Nb-Co compound NbCo5 in Cmmm, No. 65, (1 0 0) facet, 3.6 Å film by HSE06 hybrid DFT → WF 4.08 eV
Mn-Co compound MnCo in P-3m1, No. 164 by HSE06 hybrid DFT → density of electronic states g(E) within roughly 0.2 eV on either side of the Fermi level 0.625 states/eV per atom, avg. Fermi velocity vF 4.619 10⁵ m/s
Sr-In compound SrIn5 in P6/mmm, No. 191, (10-10) facet, 4.5 Å film by r2SCAN meta-GGA → specific surface energy 0.57 J/m2
LiO in P-6m2 by MACE-MPA-0+D3(BJ) (machine-learned potential) → bulk modulus K 67 GPa; vs measured: LiO (P63/mmc): bulk modulus 94.77 GPa (powder, synchrotron XRD in a diamond anvil cell to 57 GPa)
palladium zirconium tungsten selenide (PdZrWSe6), neutral point defect W_Se (site 3 of 6) in a sheet, 27-atom cell by HSE03+SOC → density of electronic states g(E) within roughly 0.4 eV on either side of the Fermi level 0.205 states/eV per atom
lithium uranium nitride (LiUN2) in I41/amd, No. 141, (0 0 1) facet, 11.0 Å film by PBEsol+SOC → density of electronic states g(E) within roughly 0.2 eV on either side of the Fermi level 0.945 states/eV per atom, largest local magnetic moment (spin contribution) 0.893 μ_B, largest orbital moment magnitude on any atom 1.701 μ_B
yttrium gallium arsenide (Y6GaAs2), (10-10) thin film, about 14 Å thick (on the ordered crystal's own axes) by SG4 → WF 2.85 eV
Ta4W3 in R-3m, Sc substituting for Ta (next to 5 Ta and 3 W), 1 in 16 by PET-OMat-S (machine-learned potential) → substitution energy 1.04 eV
cesium zinc arsenide (Cs4ZnAs2) in R-3m, No. 166, (11-20) facet, 15.4 Å film by HISS+SOC → IP 2.70 eV
WHfTe2S2 in Cm, No. 8 by DFT-LDA → density of electronic states g(E) within roughly 0.4 eV on either side of the Fermi level 0.549 states/eV per atom
yttrium silver nickel germanide (Y2AgNi3Ge4) in C222, No. 21, point defect Si_Ge (site 2 of 3), 1 in 12 by SCAN+rVV10 (remark: doubtful: it includes the strain energy of another functional's geometry) → substitution energy -0.23 eV
Sc-Al compound Sc5Al3 in P4/mmm, No. 123 by PET-OMAD-S (machine-learned potential) → formation energy per atom -0.33 eV atom⁻¹
thallium zinc fluoride (Tl2ZnF4) in I4/mmm, No. 139, (1 0 0) facet, 6.2 Å film by DFT (PBEsol) → specific surface energy 0.33 J/m2
cesium rubidium gold phosphide (Cs3RbAu2P2) in Pm, No. 6, neutral point defect Au_Cs (site 1 of 3), 32-atom cell by HSE06 hybrid DFT → computed width of the largest electronic gap close to EF 1.334 eV, computed electronic gap between occupied and empty levels 1.334 eV
Ta-Re compound Ta2Re5 in C2/m, No. 12 by vdW-DF-cx → density of electronic states g(E) within roughly 0.4 eV on either side of the Fermi level 0.722 states/eV per atom
Hf6FeGe2 in P31m, neutral N interstitial, 27-atom cell, from the pure elements by optPBE-vdW (remark: doubtful: it includes the strain energy of another functional's geometry) → formation energy E_f -2.47 eV
carborundum (SiC) in R3m, No. 160 by HISS → computed direct band gap 3.891 eV, hole effective mass mh* harmonically averaged over directions 0.628 m₀; vs measured: SiC (4H, P63mc): hole mass 1 m_e (300 K); SiC (cubic, F-43m): smallest direct gap 6.0 eV (300 K)
Zn-Ir-Sn compound ZnIr2Sn2 in P-3m1, No. 164, (11-20) facet, 8.7 Å film by r2SCAN+rVV10 → density of electronic states g(E) within roughly 0.2 eV on either side of the Fermi level 0.462 states/eV per atom
Pd5SnSe2 in I4/mmm by r2SCAN meta-GGA (remark: doubtful: it includes the strain energy of another functional's geometry) → formation energy per atom -0.42 eV atom⁻¹
t-lanthanum orthoniobate, point defect Ce_La, 25% Ce by PBE0-1/3 → total magnetization of the cell 1 μ_B, largest local magnetic moment (spin contribution) 0.954 μ_B
Hf-Fe-Ga compound Hf3Fe8Ga in Cm, No. 8, neutral point defect Fe_Hf (next to 12 Fe, 3 Ga and 1 Hf), 36-atom cell, from the pure elements by vdW-DF2 (remark: doubtful: it includes the strain energy of another functional's geometry) → formation energy E_f 1.13 eV
barium iridium platinum germanide (Ba2IrPt3Ge4) in P-4m2, No. 115, point defect Cs_Ba, 1 in 8 by r2SCAN meta-GGA (remark: doubtful: the cells may differ in a second way, such as a distortion that only some of them made, so their differences needn't come from the stated change) → density of electronic states g(E) within roughly 0.4 eV on either side of the Fermi level 0.519 states/eV per atom
zirconium aluminum oxide (Zr3AlO) in Cmcm, No. 63 by HSE06 hybrid DFT → formation energy per atom -1.38 eV atom⁻¹
InGaAlN2P in C2, No. 5 by SevenNet-l3i5 (machine-learned potential) → bulk modulus K 104 GPa
Ti-Ni-Cu compound Ti2Ni3Cu in P-3m1, No. 164, (11-20) facet, 8.3 Å film by r2SCAN meta-GGA → density of electronic states g(E) within roughly 0.2 eV on either side of the Fermi level 0.853 states/eV per atom
lead titanium oxide (PbTi3O7) in P21/m, No. 11, point defect Sb_Pb, 1 in 4 by PET-OMat-S (machine-learned potential) → substitution energy 0.47 eV
Hf3ZrS2Se6 in Pm by rVV10 → formation energy per atom -1.39 eV atom⁻¹
ruthenium aluminum germanide (Ru3Al2Ge) in P2/m, No. 10 by PBEsol+DMFT → max. long-lived d moment (PM state) 0.098 μ_B, maximum short-time (τ = 0) d-shell moment 1.418 μ_B, m*/m_band 1.161
La-Ir-Zn compound La5Ir2Zn5 in C2/m, No. 12, (1 0 0) facet, 17.2 Å film by BLYP (remark: doubtful: it includes the strain energy of another functional's geometry) → specific surface energy 0.87 J/m2
ruthenium iridium sulfide (RuIrS4) in P21/c, No. 14 by HSE06 hybrid DFT → density of electronic states g(E) within roughly 0.4 eV on either side of the Fermi level 0.383 states/eV per atom
calcium germanide (Ca5Ge3) in I4/mcm, No. 140, neutral point defect He_i, 32-atom cell by HSE06 hybrid DFT (remark: doubtful: the average over energy may be far from the value at the Fermi level itself, and can even change the other way) → density of electronic states g(E) within roughly 0.4 eV on either side of the Fermi level 0.353 states/eV per atom
MgC5P2H16O9Cl2 in P-1, No. 2, neutral point defect V_O (site 1 of 9), 70-atom cell, from the pure elements by MACE-MPA-0+D3(BJ) (machine-learned potential) → formation energy E_f 3.87 eV